Simulation summary

According to LDA, the (101) surface of rutile TiO2 (P42/mnm) (9.9 Å film) has an ionization potential of 7.06 eV. Experiment gives TiO2 (P42/mnm) an ionisation energy of 7.36 eV (single crystal, (001) face, photoelectron spectroscopy). According to PBEsol, the tungsten ruthenium oxide WRuO4 (Cmmm) has a ΔEf of -1.62 eV per atom. According to PBE, a neutral Hf vacancy (site 2 of 2) in Hf3ZrSe8 (C2/m) (24-atom cell, from the pure elements) (remark: doubtful: it includes the strain energy of another functional's geometry) has a defect formation energy of 7.05 eV. According to PBEsol, a Ga-on-Ge substitution (GaGe) in thorium nickel germanide ThNi2Ge2 (I4/mmm) (ε_biaxial = +0.75%, strain plane (001) in the ordered-cell basis, doping level 1/10) has a density of states N(E) averaged over approximately EF ± 0.4 eV of 0.702 states/eV per atom. According to PBE, the (11-20) facet of indium gold antimonide InAuSb2 (R3m) (4.5 Å thick film) (remark: doubtful) has a density of states N(E) averaged over approximately EF ± 0.2 eV of 0.392 states/eV per atom. At the LDA level, a neutral Mo monovacancy (VMo) in A15 GaMo3 (cell size N_atoms = 32) shows a density of states N(E) averaged over approximately EF ± 0.4 eV of 0.593 states/eV per atom. At the LDA level, a neutral N self-interstitial (N_i) in zirconium nitride ZrN (I4/mmm) (32-atom supercell at -0.75% (001) epitaxial strain) shows a density of states N(E) averaged over approximately EF ± 0.4 eV of 0.313 states/eV per atom. At the vdW-DF-cx level, a neutral Bi-on-Mg antisite (BiMg) in Ca-Mg-Bi compound CaMg2Bi2 (P-3m1) (cell size N_atoms = 30) shows a computed largest gap near EF of 0.247 eV and a computed occupied-unoccupied gap of 0.000 eV. At the PBEsol level, the lead calcium titanium oxide PbCaTi2O6 (I-42m) shows a computed bandgap of 1.87 eV. According to PBE, As3Ga4P (P-43m) has an incompressibility of 65 GPa. At the HSE06@PBE level, the (110) facet of potassium selenide K2Se3 (Cmc21) (17.9 Å thick film) shows a computed smallest direct gap of 1.551 eV. At the PBEsol level, a Ga-on-Si substitution (GaSi) (site 1 of 5) in C6Si5Sn (Pm) (1 out of 10) shows a lattice parameter along the a axis of 5.512 Å, a b-axis length of 3.161 Å, a c-axis length of 7.812 Å, a doped-site bond distance d_avg, averaged over the 4 nearest neighbours of 2.011 Å and a lattice volume change on a per-atom basis of 1.418 %. At the PBE+D3(BJ) level, CdI2-type I2Mg shows a computed largest gap near EF of 3.538 eV and a computed occupied-unoccupied gap of 3.538 eV. At the PBE level, a Ge-on-Si substitution (GeSi) in lanthanum aluminum silicide LaAlSi (I41md) (1 out of 10) (remark: doubtful: it includes the strain energy of another functional's geometry) shows a ΔE_sub of -0.07 eV. At the GFN1-xTB (tight binding) level, Ge7Si (P-43m) shows a mean atomic volume of 24.0 Å3/atom. At the PBEsol level, a neutral La monovacancy (VLa) in rhombohedral AlLaO3 (R-3c) (cell size N_atoms = 40) (remark: doubtful: the moment doesn't fit the electron count, so bands are partly filled on this k-mesh) shows a total spin magnetic moment of the cell of 1.581 Bohr magnetons and a maximum spin magnetic moment on a single atom of 0.072 Bohr magnetons. At the HSE06@PBE level, Zn2SSe (P3m1) shows a computed bandgap of 2.65 eV. At the PBEsol level, the (001) surface of B19 TiPt (Pmma) (9.6 Å film) shows a mean nearest-neighbour (NN) spacing of 2.681 Å, a film thickness measured between the outermost atomic centers of 7.538 Å and a shortest interatomic distance of 2.668 Å. According to PBE, the praseodymium cobalt iodide Pr2Co2I (P63/mmc) has a mean atomic volume of 24.6 Å3/atom. At the PBEsol level, the Al3AsN2(11-20) surface (P3m1) (9.8 Å thick film) shows a computed bandgap of 0.00 eV. According to HSE06@PBE, a two-dimensional crystal of MoSeTe (R3m) (thickness of 2 layers) has a computed smallest direct gap of 1.475 eV. According to SCAN, a N-on-O substitution (NO) (site 4 of 4) in GeO8Sn3 (Pmmm) (1 out of 16) has a total spin magnetic moment of the cell of 1 Bohr magnetons and a maximum spin magnetic moment on a single atom of 0.626 Bohr magnetons. At the PBEsol level, BaIr2P2 (I4/mmm) shows a lattice parameter along the a axis of 3.940 Å and a c-axis length of 12.51 Å. As measured, it has a = 3.946, c = 12.572 Å (diffraction). According to PBE, a neutral Al monovacancy (VAl) (4-fold site) in Ba-Al compound BaAl4 (Immm) (25-atom supercell at -3% (100) epitaxial strain) has a density of states N(E) averaged over approximately EF ± 0.4 eV of 0.330 states/eV per atom.